Simulation summary

* Hf4Zr2N5 in C2/m: r2SCAN average volume per atom 13 Å³/atom
* RhPt in R-3m: r2SCAN average volume per atom 15 Å³/atom
* Li15Ge4 in I-43d: r2SCAN average volume per atom 16 Å³/atom
* La₂TiO₅ in Pnma: HSEsol average volume per atom 15 Å³/atom [measured: volume 15.47 Å³/atom (diffraction)]
* Cu₃ScO₆ in Cmmm: r2SCAN average volume per atom 10 Å³/atom
* Mg(SH)I in Pmn2₁, spin polarisation off: r2SCAN+rVV10 average volume per atom 22 Å³/atom
* Ca2W2N5 in C2/m: r2SCAN average volume per atom 15 Å³/atom
* CeB₂C₂ in P4/mbm: r2SCAN average volume per atom 11 Å³/atom [measured: volume 11.22 Å³/atom (diffraction)]
* Li₂CaTiO₄ in I-42m: HSE06 average volume per atom 11 Å³/atom
* CdZnTe₂ in I-42d: r2SCAN+rVV10 average volume per atom 31 Å³/atom
* Sc₁₆Co₂₄NiIr₇ in C2/m: r2SCAN average volume per atom 14 Å³/atom
* CuHg₂BSe₄ in I-4: HSEsol average volume per atom 22 Å³/atom
* Ag₂Au₈In in C2/m: r2SCAN average volume per atom 19 Å³/atom
* GeAs₂Se₄ in R-3m: r2SCAN+rVV10 average volume per atom 23 Å³/atom
* MoOsBe in Ima2: r2SCAN average volume per atom 12 Å³/atom
* TaMnAl in Cmcm: r2SCAN average volume per atom 15 Å³/atom